As measured, Ti0.5Zr0.5O2 (alloy, Pbcn) at ambient pressure has a band gap of 3.65 eV (diffuse reflectance at room temperature). ordered Ti0.5Zr0.5O2 in No. 166 (external pressure of 9 GPa) was studied in GW (G0W0 from PBE), where its calculated band-gap energy equals 3.0 eV.
TaMoRhCo in No. 47 (external pressure of 7.5 GPa) was studied in DFT-PBE, where its cell volume per atom equals 14 Å3/atom.